Simulation summary

Task: estimate the r2SCAN+rVV10 result for boron nitride (BN) (space group P-6m2) (biaxially strained by +4.5% in the (0001) plane).
Answer: lattice parameter a 2.615 angstrom, c-axis lattice parameter 6.457 angstrom, density 2.156 g/cm3, avg. NN distance r_NN 1.510 angstrom, minimum first-shell distance around N 1.510 angstrom and maximum distance from N to its first-shell neighbors 1.510 angstrom
Measurements on unstrained BN (cubic, zincblende, F-43m) find a density of 3.48 g/cm³ (theoretical density). Measurements on unstrained BN (α, hexagonal, P-6m2) find a = 2.504, c = 6.661 Å.

Q: What does DFT-r2SCAN give for nickel tungstate (NiWO4) (space group P2/c) (+3% axial strain in the [100] direction) (remark: not the ground state)?
A: The lattice parameter a is 4.720 angstrom, the b is 5.597 angstrom, the c-axis lattice parameter is 4.871 angstrom, the density is 7.910 g/cm3, the avg. NN distance r_NN is 1.878 angstrom and the minimum first-shell distance around O is 1.805 angstrom.
As measured, NiWO4 (monoclinic wolframite, P2/c) has a = 4.599, b = 5.664 Å (300 K, powder XRD, on the paper's own axes).

Task: estimate the DFT-PBEsol result for Ge7Si5 (space group Cm).
Answer: lattice parameter a 14.64 angstrom, b 3.933 angstrom, c-axis lattice parameter 9.393 angstrom, density 4.146 g/cm3, avg. NN distance r_NN 2.391 angstrom and conventional-cell β 106.0 deg

Q: What does DFT-PBEsol give for HfMoN2 (space group P-6m2) (+0.8% axial strain in the [1-100] direction)?
A: The lattice parameter a is 3.621 angstrom, the c-axis lattice parameter is 4.382 angstrom, the density is 10.16 g/cm3, the avg. NN distance r_NN is 2.082 angstrom, the minimum first-shell distance around Hf is 2.083 angstrom and the maximum distance from Hf to its first-shell neighbors is 2.191 angstrom.

Q: What does DFT-PBE give for Ge3N2P2 (space group Pm) (biaxially strained by -1% in the (001) plane)?
A: The lattice parameter a is 7.809 angstrom, the b is 3.240 angstrom, the c-axis lattice parameter is 9.305 angstrom, the density is 4.483 g/cm3, the avg. NN distance r_NN is 2.025 angstrom and the minimum first-shell distance around P is 2.228 angstrom.

Q: What does DFT-PBE give for BST50 (BaSrTi2O6) (space group Pm) (at 2 GPa)?
A: The lattice parameter a is 4.006 angstrom, the b is 3.948 angstrom, the c-axis lattice parameter is 7.997 angstrom, the density is 5.470 g/cm3, the avg. NN distance r_NN is 2.060 angstrom and the minimum first-shell distance around Ba is 2.782 angstrom.

Task: estimate the DFT-r2SCAN result for Tl4PbTe3 (space group I4/mcm) (biaxially strained by +1.5% in the (001) plane).
Answer: lattice parameter a 9.095 angstrom, c-axis lattice parameter 13.15 angstrom, density 8.595 g/cm3, avg. NN distance r_NN 3.219 angstrom, minimum first-shell distance around Tl 3.197 angstrom and maximum distance from Tl to its first-shell neighbors 3.757 angstrom
In the lab, unstrained Tl4PbTe3 (tetragonal, I4/mcm) shows a = 8.84, c = 13.06 Å and a density of 9.161 g/cm³ (calculated from measured lattice parameters, X-ray).

Q: What does DFT-r2SCAN give for TaRuIrCo (space group Pmmm)?
A: The lattice parameter a is 3.766 angstrom, the b is 3.803 angstrom, the c-axis lattice parameter is 3.856 angstrom, the density is 16.03 g/cm3, the avg. NN distance r_NN is 2.676 angstrom and the minimum first-shell distance around Ir is 2.676 angstrom.

Task: estimate the r2SCAN+rVV10 result for Sn3SiC2 (space group P3m1) (biaxially strained by +2.4% in the (0001) plane).
Answer: lattice parameter a 3.328 angstrom, c-axis lattice parameter 12.28 angstrom, density 5.753 g/cm3, avg. NN distance r_NN 2.136 angstrom, minimum first-shell distance around C 1.488 angstrom and maximum distance from C to its first-shell neighbors 1.488 angstrom

Task: estimate the DFT-PBE result for Al3NP2 (space group P3m1) (biaxially strained by -3% in the (0001) plane).
Answer: lattice parameter a 3.526 angstrom, c-axis lattice parameter 9.147 angstrom, density 2.646 g/cm3, avg. NN distance r_NN 2.120 angstrom, minimum first-shell distance around P 2.267 angstrom and maximum distance from P to its first-shell neighbors 2.355 angstrom

Q: What does DFT-r2SCAN give for C15 Laves phase BaPd2 (space group Fd-3m)?
A: The lattice parameter a is 8.018 angstrom, the density is 9.024 g/cm3, the avg. NN distance r_NN is 2.998 angstrom, the minimum first-shell distance around Ba is 3.324 angstrom and the maximum distance from Ba to its first-shell neighbors is 3.472 angstrom.
In the lab, BaPd2 (Fd-3m) shows a = 7.953 Å (powder).

Q: What does DFT (LDA) give for MgLu2O4 (space group I4/mmm) (at 3 GPa)?
A: The lattice parameter a is 3.645 angstrom, the c-axis lattice parameter is 11.24 angstrom, the density is 9.742 g/cm3, the avg. NN distance r_NN is 1.955 angstrom, the minimum first-shell distance around O is 1.822 angstrom and the maximum distance from O to its first-shell neighbors is 2.059 angstrom.